Computed values

Formula & Symmetry & System & Theory & Remark & Result & experimental value \\
\hline
Y6BiAs2S3 & P-1 & neutral As-on-S antisite (site 1 of 2), 36-atom cell, from the pure elements & r²SCAN & - & defect formation energy 0.82 eV & - \\
Be2Cd2S7Zn3 & Cm, monoclinic & Cu_Cd center (site 2 of 2), 1 in 6 & vdW-DF2 & doubtful: the moment doesn't fit the electron count, so bands are partly filled on this k-mesh & net spin moment of the cell 0.891 μB; largest spin moment on one atom 0.294 μB & - \\
AgO4PZn & I-4, tetragonal & - & LMBJ & - & mean electron mass 0.54 electron masses & - \\
B1 HNa & - & - & DFT-LDA & - & volume 12.9 Å³ per atom & volume 14.53 Å³/atom (diffraction) \\
Sc5In2AlN8 & C222 & neutral Sc vacancy (site 1 of 4), 48-atom cell & r2SCAN+rVV10 & doubtful: the moment doesn't fit the electron count, so bands are partly filled on this k-mesh & net spin moment of the cell 1.233 μB; largest spin moment on one atom 0.198 μB & - \\
MnNi14Ta & P4/mmm, tetragonal & - & HSE & - & largest spin moment on one atom 3.902 μB & - \\
F2I2O6Sn & - & Cl_O center (site 1 of 3) in a sheet, 1 in 18 & WC & doubtful & ionization potential 6.03 eV & - \\
NiSi3Zr2 & Fmmm, orthorhombic & neutral Ni_Si center (site 2 of 2), 24-atom cell, from the pure elements & MS-PBEl & doubtful: it includes the strain energy of another functional's geometry & defect formation energy 0.17 eV & - \\
2H-Se2Ta & - & - & r2SCAN+rVV10 & - & density of states within about 0.4 eV of the Fermi level 0.629 states/eV per atom & - \\
CMo4N7Zr4 & Pm, monoclinic & neutral V_Zr center (site 2 of 4), 32-atom cell & HSE & - & density of states within about 0.4 eV of the Fermi level 0.235 states/eV per atom & - \\
Ni2Rh7 & P-31m, trigonal & Pt_Ni center, 1 in 6 & r²SCAN & - & substitution energy -0.32 eV & - \\
Br2Cd & R-3m, rhombohedral & free-standing 2D crystal, 1 layer & r2SCAN+rVV10 & - & ionization potential 7.58 eV & - \\
CFe2Ga2Y & P4/mmm, tetragonal & neutral V_C center, 24-atom cell & r²SCAN & - & spin polarisation near the Fermi level 1.58 %; largest spin moment on one atom 2.443 μB & - \\
Ti2VO6 & Pnnm & (001) surface, 12.4 Å film & PBEsol+DMFT & - & largest lasting moment of a d shell in the paramagnet 0.970 μB; largest instantaneous moment of a d shell 1.560 μB & - \\
HfSe6TiV & Cm, monoclinic & - & r2SCAN+SOC & - & density of states within about 0.2 eV of the Fermi level 0.386 states/eV per atom; largest spin moment on one atom 1.482 μB; largest orbital moment on one atom, in size 0.019 μB & - \\
CN2Ti2V & I4mm, tetragonal & neutral Vac_N center (next to 5 Ti and 1 V), 30-atom cell & r²SCAN & - & density of states within about 0.4 eV of the Fermi level 0.451 states/eV per atom & - \\
V2Mo3Cr4 & P-3m1 & (10-10) surface, 10.9 Å film & DFT-LDA & - & work function 4.29 eV & - \\
(110) AgBSe2 surface & I-42d, tetragonal & 4.0 Å film & r2SCAN+D3(BJ)-ATM & - & ionization potential 6.15 eV & - \\
cubic BaO3Zr & Pm-3m, cubic & Nb_Zr center, 1 in 8 & r²SCAN & doubtful & net spin moment of the cell 0.332 μB; largest spin moment on one atom 0.197 μB & - \\
(001) IrMg2Zn2 surface & C2/c, monoclinic & 9.9 Å film & r2SCAN+D3(BJ) & - & surface energy 1.58 J/m² & - \\
AlNa2ScSe3Te & C2/m, monoclinic & - & HSE & - & volume 23.7 Å³ per atom & - \\
SSiY2 & I4_1/amd, tetragonal & neutral S_i center, 32-atom cell, from the pure elements & PET-OMAD-S (machine-learned potential) & - & defect formation energy 0.22 eV & - \\
Mg2O7Zn5 & R-3m, rhombohedral & - & TPSS & - & calculated widest gap near the Fermi level 1.721 eV; calculated gap between filled and empty levels 1.721 eV & - \\
Cd2S2SeZn & R3, rhombohedral & P_Se center (next to 4 Cd), 1 in 4 & PET-MAD-S 1.6+D3(BJ) (machine-learned potential) & - & substitution energy 2.07 eV & - \\
AsCrTe & P2_13, cubic & neutral As_Cr center, 24-atom cell & r2SCAN+rVV10 & - & net spin moment of the cell 21 μB; largest spin moment on one atom 3.129 μB & - \\
AsC2GaTi4 & P-6m2, hexagonal & Ta_Ti center (site 2 of 2), 1 in 16 & r²SCAN & - & lattice constant a 3.138 Å; lattice constant c 12.66 Å; mean distance from the doped site to its 3 nearest neighbours 2.147 Å; change in volume per atom 0.265 % & - \\
Au2CoIn3Ni4 & Pm, monoclinic & - & HSE & - & volume 16.4 Å³ per atom & - \\
CaSi3 & I4/mmm, tetragonal & - & r2SCAN+D3(BJ)-ATM & - & density of states within about 0.4 eV of the Fermi level 0.317 states/eV per atom & - \\
C4SiTi2W & Pm, monoclinic & P_C center (next to 1 Si, 2 Ti and 1 W), 1 in 16 & r2SCAN+D3(BJ)-ATM & - & density of states within about 0.4 eV of the Fermi level 0.326 states/eV per atom & - \\
AuOY & P4/nmm, tetragonal & La_Y center, 1 in 8 & r²SCAN & - & calculated gap between filled and empty levels 0.000 eV & - \\
PtRhScY & P4mm, tetragonal & - & WC & doubtful & density of states within about 0.2 eV of the Fermi level 0.489 states/eV per atom; mean Fermi velocity 5.615 10⁵ m/s & - \\
(101) Ge4Ni surface & P4/nbm, tetragonal & 3.8 Å film & r²SCAN & doubtful & density of states within about 0.2 eV of the Fermi level 0.557 states/eV per atom & - \\